DFT results

crystal; space group; case; experiment; functional; result
cubic Cs₃Bi; Fm3̄m; -; -; r2SCAN+rVV10; "shear elastic modulus 5 GPa; modulus of elasticity in tension 14 GPa"
SiS2; Fd-3m; -; -; DFT-r2SCAN; "lattice contribution to the thermal conductivity along a at room temperature (Boltzmann transport, r2SCAN functional) 12.39 W/(m K); component of the lattice thermal conductivity tensor along b at room temperature (DFT-r2SCAN, BTE) 12.39 W/(m K); c-axis lattice thermal conductivity at room temperature from the Boltzmann transport equation with r2SCAN 12.39 W/(m K); phonon MFP at 50% of cumulative κL at room temperature from the Boltzmann transport equation with r2SCAN 68.1 nm; direction-averaged phonon thermal conductivity of the isotopically pure crystal at room temperature from the Boltzmann transport equation with r2SCAN 12.54 W/(m K); proportion of heat-carrying phonon scattering due to four-phonon interactions in an r2SCAN BTE calculation at room temperature 2.7 %"
perovskite CaRhO3; Pnma; -; -; DFT-r2SCAN; "volumetric mass density 5.63 g/cm³; E_hull (compound itself excluded from the hull) 25 meV atom⁻¹; E_coh 5.10 eV atom⁻¹; N(EF) 0.35 per eV per atom"
IrCu2Ga7; P4/mnc; (112) surface; -; DFT-r2SCAN; workfunction 4.35 eV
tetragonal ordered ZnSn₀.₅Ge₀.₅As₂; I4̄; -; -; DFT-HSE06; calculated VBM–CBM gap 0.88 eV
monoclinic CuSi₂P₃; Cc; -; -; r2SCAN+rVV10; magnetization M 0.00 μ_B/atom
orthorhombic Ti₃Ru; Immm; -; -; DFT-r2SCAN; enthalpy of formation -0.43 eV atom⁻¹
monoclinic HfO2; P21/c; (11-1) surface; -; DFT-r2SCAN; IP 6.83 eV
trigonal CaSiTeO₆; P312; -; -; DFT-r2SCAN; "lattice contribution to the thermal conductivity along a at room temperature (Boltzmann transport, r2SCAN functional) 17.35 W/(m K); component of the lattice thermal conductivity tensor along b at room temperature (DFT-r2SCAN, BTE) 17.35 W/(m K); c-axis lattice thermal conductivity at room temperature from the Boltzmann transport equation with r2SCAN 6.15 W/(m K); phonon MFP at 50% of cumulative κL at room temperature from the Boltzmann transport equation with r2SCAN 46.7 nm; direction-averaged phonon thermal conductivity of the isotopically pure crystal at room temperature from the Boltzmann transport equation with r2SCAN 13.93 W/(m K); proportion of heat-carrying phonon scattering due to four-phonon interactions in an r2SCAN BTE calculation at room temperature 3.3 %"
cubic CaSc₃AsSe₃; Pm3̄m; -; -; DFT-r2SCAN; "shear elastic modulus 53 GPa; modulus of elasticity in tension 130 GPa"
tetragonal Zr₂Si; I4/mcm; -; -; DFT-r2SCAN; "ρ(300 K) for 8 nm × 8 nm wire (r2SCAN, SOC-corrected where applicable) 19.7 μΩ cm; Drude relaxation time at room temperature (r2SCAN, with any spin-orbit correction) 18.9 fs; phonon contribution to the resistivity at 77 K from Ziman's formula with the r2SCAN functional and any spin-orbit coupling (SOC) correction 2.44 μΩ cm; plasma frequency (r2SCAN, with any SOC correction) 3.55 eV; phonon-limited TCR at room temperature 0.380 % per K; resistivity anisotropy ρ_max/ρ_min (r2SCAN, with any spin-orbit correction) 2.59"
tetragonal AgCd₂AlSe₄; I4̄2m; (110) facet; -; r2SCAN+rVV10; surface energy σ 0.52 J m⁻²
hexagonal La₅Pb₃Se; P6₃/mcm; -; -; DFT-r2SCAN; average volume per atom 32.9 Å3/atom
orthorhombic Tl₂Ag₂SnTe₄; Fmm2; -; -; DFT-r2SCAN; average volume per atom 31.8 Å3/atom
MnAu2GeS4; I-4; -; -; DFT-r2SCAN; "volumetric mass density 6.23 g/cm³; E_hull (compound itself excluded from the hull) 135 meV atom⁻¹; E_coh 3.56 eV atom⁻¹"
monoclinic Bi₃O₂S₃; C2/m; -; -; DFT-HSE06; calculated direct band gap 0.92 eV
tetragonal AgZn₂InS₄; I4̄; -; -; r2SCAN+rVV10; average volume per atom 21.6 Å3/atom
Cu2NiSiO5; C2/m; temperature: 300, grain: 1; -; r2SCAN+U; "Γ_4ph/Γ_total of heat-carrying phonons at room temperature (r2SCAN+U, BTE) 11.0 %; phonon mean free path at 50% cumulative lattice thermal conductivity at room temperature (BTE, r2SCAN+U) 70.4 nm"
NiAsO3; P1; -; -; r2SCAN+U; "shear elastic modulus 49 GPa; modulus of elasticity in tension 126 GPa"
orthorhombic CaW₂B₆; Immm; -; -; DFT-r2SCAN; average volume per atom 10.4 Å3/atom
AlSiO3; P-31m; -; -; DD-RSH-CAM; offset of the lowest direct gap above the band gap calculated with DD-RSH-CAM 0.41 eV
Na2TiF6; P321; -; Na2TiF6 (P-3m1): volume = 13.93 Å³/atom (diffraction); DFT-HSE06; average volume per atom 14.2 Å3/atom
2H-SiC; P6₃mc; -; "density = 3.2 g/cm³ (2H wurtzite, single crystal, X-ray density, X-ray diffraction); SiC (β (cubic), F-43m): cohesive energy = 6.34 eV per atom"; DFT-r2SCAN; "volumetric mass density 3.22 g/cm³; E_hull (compound itself excluded from the hull) -295 meV atom⁻¹; E_coh 6.44 eV atom⁻¹"
monoclinic Ba(VO)₂(PO₄)₂; P2₁/c; -; -; r2SCAN+U; B0 79 GPa